Computed values

Experimentally, unstrained GaN (P63mc) has a volume of 11.52 Å³/atom (diffraction). Within GFN1-xTB (tight binding), wurtzite GaN [P63mc] (+1% (0001) biaxial strain) is found to have a volume of 13.2 Å³/atom.
In the lab, unstrained LaAlO3 (Pm-3m) shows a volume of 11.08 Å³/atom (diffraction). Within MACE-MPA-0+D3(BJ) (machine-learned potential), cubic LaAlO3 (+2.25% (001) biaxial strain) is found to have a volume of 11.2 Å³/atom.
Within DFT-PBE, hexagonal CrSi2 (-2.25% equibiaxial strain in (0001), other strain components zero) is found to have a mean distance to the nearest neighbour of 2.461 Å, a shortest distance from Cr to its first shell of neighbours of 2.463 Å and a longest distance from Cr to its first shell of neighbours of 2.495 Å.
Within r2SCAN+rVV10, ordered Mg0.5Zn0.5SnO3 [R3] is found to have an energy of formation of -2.09 eV/atom.
Within rev-vdW-DF2, a freestanding sheet of As (remark: without LO-TO splitting) is found to have a top optical phonon of 305 cm-1.
BaCrSb2 [I4/mmm] (under an applied pressure of 6 GPa) was studied in LAK, where its density of states within about 0.2 eV of the Fermi level equals 0.594 states/eV per atom and its largest spin moment on one atom equals 3.592 μB.
GdRe4P12 [Im-3] was studied in PBE+U, where its net moment equals 0.40 μB/atom.
Within PBEsol+D3(BJ), In3Ga2AlP6 [Cm] is found to have a hole mass (harmonic mean over directions) of 0.212 m_e.
Within revPBE, Ni3Cu5 [P2/m] (-0.75% (010) biaxial strain) is found to have an energy relative to the unstrained cell of 1.211 meV/atom and a mean in-plane stress, positive in tension of -2.231 GPa.
As measured, unstrained SbI3 (R-3) has a band gap of 2.3 eV. rhombohedral SbI3 [R-3] (+1% equibiaxial strain in (0001), other strain components zero) was studied in HSE06@PBE, where its calculated band gap equals 2.58 eV.
Within BKS (force field), SiO2 [P6222] ([0001] axis strained by +1%, remaining dimensions unchanged) is found to have an energy relative to the unstrained cell of 1.007 meV/atom and a uniaxial stress, positive in tension of 2.331 GPa.
Ta3Al5 [Pmmm] was studied in PET-OMAD-S (machine-learned potential), where its volume equals 16.0 Å³/atom.